When rhombohedral La6 O12 U1 (space group R-3) (under biaxial strain of +0.5% in the (0001) plane) is calculated with DFT (r2SCAN), the calculated lowest direct bandgap is 2.233 eV.

We ran DFT (r2SCAN) on trigonal actinium sesquioxide (space group P-3m1) (under biaxial strain of -3% in the (0001) plane) and found that its calculated lowest direct bandgap is 4.321 eV.

We ran RS-DDH on HfTiMo2O10 (space group P-1) (+0.8% uniaxial strain along [001]) and found that its calculated lowest direct bandgap is 4.444 eV.

We ran r2SCAN+D3(BJ) on orthorhombic scandium(III) iodide (space group Cmcm) and found that its calculated lowest direct bandgap is 1.945 eV.

When rhombohedral silicon monoarsenide (space group R3m) (lattice parameters set to SiP values) is calculated with HSE06+D3(BJ) (remark: doubtful: the gap is so narrow that the bands may be crossed or inverted), the calculated lowest direct bandgap is 2.761 eV. Measurements on unstrained SiAs (C2/m) find a band gap of 1.45 eV (powder, diffuse reflectance).

We ran hybrid DFT (HSE06) on tetragonal Ac1 In1 O1 Se2 (space group P4/nmm) (lattice parameters set to AcInOS2 values) and found that its calculated lowest direct bandgap is 1.449 eV and its hole conductivity effective mass (directional harmonic mean) is 0.481 m_e.

We ran GW (G0W0@r2SCAN) on trigonal In1 O3 Si1 (space group P-31m) (-2% uniaxial deformation along [1-100]) and found that its calculated lowest direct bandgap is 4.454 eV.

We ran DFT (r2SCAN) on Cu2ZnZrSe4 (space group I-42m) and found that its calculated lowest direct bandgap is 1.003 eV.

When monoclinic Al1 Ga4 In3 P8 (space group Pm) (+4.5% shear, axes [100] and [010]) is calculated with DFT (r2SCAN), the calculated lowest direct bandgap is 1.353 eV.

When monoclinic Ca2 In1 La1 S4 (space group P2/m) (under biaxial strain of -1.2% in the (001) plane) is calculated with hybrid DFT (HSE06), the calculated lowest direct bandgap is 1.073 eV.

When monoclinic C5H10N2O6 (space group P21) (at 2 gigapascals) is calculated with r2SCAN+D3(BJ), the calculated lowest direct bandgap is 5.327 eV.

We ran DFT (r2SCAN) on rhombohedral Cd2 S3 Te1 Zn2 (space group R3m) (remark: doubtful: the gap is so narrow that the bands may be crossed or inverted) and found that its calculated lowest direct bandgap is 0.070 eV.

We ran hybrid DFT (HSE06) on Si3C4 (space group C2/m) and found that its calculated lowest direct bandgap is 2.354 eV and its hole conductivity effective mass (directional harmonic mean) is 0.439 m_e.

We ran hybrid DFT (HSE06) on MgCdPbHgSe4 (space group I-4) (at 3 GPa) and found that its calculated lowest direct bandgap is 2.390 eV.

We ran TASK on trigonal Hg3 Mg1 Se2 Te2 (space group P3m1) and found that its calculated lowest direct bandgap is 0.190 eV.

We ran HLE17 on tetragonal Ga1 Na1 Te2 (space group P-4m2) and found that its calculated lowest direct bandgap is 0.898 eV.